orthorhombic CaZrO3 [Pnma] (+1.6% uniaxial strain along [010], other dimensions held) was studied in r2SCAN, where its median optical transition energy E_med equals 8.623 eV, its elastic strain energy equals 2.688 meV atom⁻¹ and its σ (uniaxial, tension positive) equals 4.468 GPa.
Measurements on unstrained CsVCl3 (CsNiCl3 type, P63/mmc) find an ordered moment of 1.97 μB (for V). Within HSE06, CsVCl₃ [P6₃/mmc] (under biaxial strain of +1% in the (0001) plane) (remark: doubtful: the run may have ended in a false, metastable or unconverged electronic or spin state) is found to have a maximum local spin moment of 2.094 μ_B.
As3Al2N3P2 [Cm] was studied in r2SCAN, where its average As-site bond length (4 nearest neighbors) equals 2.369 Å.
AgGeSeF [P4/nmm] was studied in LC-ωPBE, where its calculated VBM–CBM gap equals 5.67 eV.
C₁₄H₁₀ [P2₁] (at 3 gigapascals) was studied in N12-SX, where its calculated VBM–CBM gap equals 3.36 eV.
Ag₂Cr₂TiSe₆ [P3̄1m] was studied in MACE-MPA-0 (machine-learned potential), where its min. optical phonon freq. at Γ (imag. as negative) equals 26.62 cm⁻¹.
Within PET-OMAD-S (machine-learned potential), Sb₄SSe₅ [C2/m] is found to have a formation enthalpy of -0.20 eV per atom.
Within PET-OMAD-S (machine-learned potential), HfNb₂WC₄ [R3m] is found to have an arithmetic mean of the Voigt and Reuss shear moduli of 148.6 GPa, an E_Hill of 378.7 GPa, an elastic constant C11 of 469.1 GPa, an elastic constant C12 of 164.3 GPa, an elastic constant C13 of 206.6 GPa and an elastic constant C33 of 428.1 GPa.
Within SevenNet-l3i5 (machine-learned potential), Sr₂LiO₂I [R3̄m] is found to have an arithmetic mean of the Voigt and Reuss shear moduli of 18.56 GPa, an E_Hill of 48.72 GPa, an elastic constant C11 of 76.40 GPa, an elastic constant C12 of 32.88 GPa, an elastic constant C13 of 21.81 GPa and an elastic constant C33 of 83.77 GPa.
Within PBEsol, K₂Li₂SeTe [P4mm] is found to have a formation enthalpy of -1.13 eV per atom.
Ta₂Sn₂S₇Se [P3m1] was studied in r2SCAN+rVV10, where its DOS near EF (about ±0.4 eV) equals 0.303 states/eV per atom, its arithmetic mean of the Voigt and Reuss shear moduli equals 26.24 GPa, its E_Hill equals 64.81 GPa, its elastic constant C11 equals 149.7 GPa, its elastic constant C12 equals 40.00 GPa and its elastic constant C13 equals 11.29 GPa.
When Sr2IrO4 (I41/acd) at ambient pressure is measured, the volume is 13.89 Å³/atom (diffraction). Sr2IrO4 [I4/mmm] (at 15 GPa) was studied in r2SCAN, where its V/N equals 12.9 Å³/atom.